We ran PBEsol on Cu$_2$AuAl [Fm$\bar{3}$m] (remark: without LO-TO splitting) and found that its ω$_{max}$(Γ) is 241 1/cm.
We ran LDA on CaF2-type CoSi$_2$ (+0.8% equibiaxial strain in (110)) (remark: without LO-TO splitting) and found that its ω$_{max}$(Γ) is 346 1/cm.
We ran PBE on beta-CoAl (ε = +4.5% along [111], all other strain components zero) (remark: without LO-TO splitting) and found that its ω$_{max}$(Γ) is 331 1/cm.
We ran MACE-MPA-0 (machine-learned potential) on PbY2ZrO6 [R32] (remark: without LO-TO splitting) and found that its ω$_{max}$(Γ) is 623 1/cm.
When RuCo2NiSi4 [R-3m] is calculated with MACE-MPA-0 (machine-learned potential) (remark: without LO-TO splitting), the ω$_{max}$(Γ) is 334 1/cm.
When Sc (P63/mmc) is measured, the highest zone-centre phonon is 230.5 cm⁻¹ (inelastic neutron scattering). We ran PBE on alpha-Sc (remark: without LO-TO splitting) and found that its ω$_{max}$(Γ) is 227 1/cm.
We ran LDA on γ-MoC [P$\bar{6}$m2] (remark: without LO-TO splitting) and found that its ω$_{max}$(Γ) is 625 1/cm.
We ran PBEsol on CuCd [Fd$\bar{3}$m] (remark: without LO-TO splitting) and found that its ω$_{max}$(Γ) is 170 1/cm.
We ran PET-OMAD-S (machine-learned potential) on LaH$_2$Cl [P6/mmm] (remark: without LO-TO splitting) and found that its ω$_{max}$(Γ) is 1045 1/cm.
We ran PET-OMat-S (machine-learned potential) on Ni$_4$GeSi$_3$ [R3] (remark: without LO-TO splitting) and found that its ω$_{max}$(Γ) is 358 1/cm.
When NbIrCoAl [P4mm] is calculated with SevenNet-0 (machine-learned potential) (remark: without LO-TO splitting), the ω$_{max}$(Γ) is 324 1/cm.
We ran SevenNet-0+D3(BJ) (machine-learned potential) on Ga$_2$TeSe [R3m] (+1% equibiaxial strain in (0001)) (remark: without LO-TO splitting) and found that its ω$_{max}$(Γ) is 264 1/cm.
When ZnSnSb$_2$ [I$\bar{4}$2d] (under 1 GPa) is calculated with PBEsol (remark: without LO-TO splitting), the ω$_{max}$(Γ) is 210 1/cm.
In the lab, CuAlO2 (delafossite, R-3m) shows a highest zone-centre phonon of 767 cm⁻¹ (powder, Raman spectroscopy). When 2H-CuAlO2 [P63/mmc] is calculated with PBE (remark: without LO-TO splitting), the ω$_{max}$(Γ) is 813 1/cm.
We ran EAM (force field) on CuAl [P-6m2] (-2.25% uniaxial strain along [0001], other dimensions held) (remark: without LO-TO splitting) and found that its ω$_{max}$(Γ) is 310 1/cm.
As measured, GeO2 (P42/mnm) has a highest zone-centre phonon of 873 cm⁻¹ (rutile-type, 300 K, micro-Raman spectroscopy). We ran PBEsol on rutile GeO$_2$ (remark: without LO-TO splitting) and found that its ω$_{max}$(Γ) is 817 1/cm.
We ran PBE on CsAuCuI$_3$ [Ama2] (remark: without LO-TO splitting) and found that its ω$_{max}$(Γ) is 130 1/cm.
We ran PET-OMat-S (machine-learned potential) on SrVPb$_2$ [I4/mmm] (remark: without LO-TO splitting) and found that its ω$_{max}$(Γ) is 186 1/cm.
In the lab, HgSe (F-43m) shows a highest zone-centre phonon of 132 cm⁻¹ (far-infrared reflectivity). When zinc blende HgSe [F$\bar{4}$3m] is calculated with r2SCAN (remark: without LO-TO splitting), the ω$_{max}$(Γ) is 116 1/cm.
We ran r2SCAN on SrHg [Pm-3m] (remark: without LO-TO splitting) and found that its ω$_{max}$(Γ) is 87 1/cm.
Experimentally, unstrained AlSb (F-43m) has a highest zone-centre phonon of 319 cm⁻¹ (infrared reststrahlen reflectivity). We ran PBEsol on wurtzite AlSb (under biaxial strain of +1% in the (11$\bar{2}$0) plane, other dimensions fixed) (remark: without LO-TO splitting) and found that its ω$_{max}$(Γ) is 311 1/cm.
We ran MACE-MPA-0 (machine-learned potential) on CuAu-ordered InGaSb2 [P-4m2] (+2.4% uniaxial strain along [100]) (remark: without LO-TO splitting) and found that its ω$_{max}$(Γ) is 191 1/cm.
When SnCO$_4$ [I$\bar{4}$] is calculated with PBE (remark: without LO-TO splitting), the ω$_{max}$(Γ) is 946 1/cm.
When Ni$_5$Au$_2$ [C2/m] is calculated with EAM (force field) (remark: without LO-TO splitting), the ω$_{max}$(Γ) is 232 1/cm.
Experimentally, WS2 (P63/mmc) has a highest zone-centre phonon of 438 cm⁻¹ (at 300 K, by infrared reflectance, on a pressed pellet). We ran PBE+D3(BJ) on WS$_2$ [P6$_3$/mmc] (-2% equibiaxial strain in (0001)) (remark: without LO-TO splitting) and found that its ω$_{max}$(Γ) is 447 1/cm.
We ran MACE-MPA-0 (machine-learned potential) on Re$_2$MoO$_9$ [Cmmm] (remark: without LO-TO splitting) and found that its ω$_{max}$(Γ) is 770 1/cm.
Measurements on unstrained GaAs (F-43m) find a highest zone-centre phonon of 269.1 cm⁻¹ (polycrystal, 295 K, micro-Raman). We ran GFN1-xTB (tight binding) on GaAs [R$\bar{3}$m] (fixed GaP cell) (remark: without LO-TO splitting) and found that its ω$_{max}$(Γ) is 313 1/cm.
When Pt$_4$GeSi$_3$ [Pm] is calculated with PBEsol (remark: without LO-TO splitting), the ω$_{max}$(Γ) is 398 1/cm.
When MgCdZnO3 [P3m1] is calculated with PBE (remark: without LO-TO splitting), the ω$_{max}$(Γ) is 565 1/cm.
We ran PET-OMat-S (machine-learned potential) on AlIn$_3$Sb$_4$ [P$\bar{4}$3m] (remark: without LO-TO splitting) and found that its ω$_{max}$(Γ) is 271 1/cm.
When MgZr$_4$O$_8$ [R$\bar{3}$m] is calculated with MACE-MPA-0 (machine-learned potential) (remark: without LO-TO splitting), the ω$_{max}$(Γ) is 523 1/cm.
We ran r2SCAN on β-Li$_3$Sb (remark: without LO-TO splitting) and found that its ω$_{max}$(Γ) is 335 1/cm.